First-principles data

Compound  Symmetry  expt.  Method  Result
AlSb  -  smallest direct gap 2.39 eV (extrapolated to 0 K)  HSE06  computed least direct gap 2.24 eV
Ca5Nb4O15  P-3c1  -  HSE06  computed least direct gap 4.25 eV; computed band gap with spin-orbit coupling 4.22 eV
Hg2TeO5  Pna21  -  HSE06  computed least direct gap 1.86 eV; computed band gap with spin-orbit coupling 1.85 eV
BaIn2Te2S2  Cccm  -  HSE06  computed least direct gap 2.73 eV; computed band gap with spin-orbit coupling 2.39 eV
Sr3Ga2As4  C2/c  -  r2SCAN+rVV10  computed least direct gap 1.17 eV
MnFeGaO4  Imma  -  HSE06  computed least direct gap 2.07 eV; computed band gap with spin-orbit coupling 2.06 eV
CaMo2O4  I-4m2  -  HSE06  computed least direct gap 1.89 eV
YCoW2O8  P2  -  r2SCAN+U  computed least direct gap 1.48 eV
NaGdO2  I41/amd  -  HSE06  computed least direct gap 5.44 eV; computed band gap with spin-orbit coupling 5.36 eV
ordered Mg0.75Zn0.25O  Pm-3m  -  HSE06  computed least direct gap 5.29 eV; density 4.46 g/cm³; energy above competing phases 30 meV/atom
α-BiFeO3  -  -  r2SCAN+U  computed least direct gap 2.70 eV
Sr3(BO3)2  R-3c  -  HSE06  computed least direct gap 6.31 eV; computed band gap with spin-orbit coupling 6.29 eV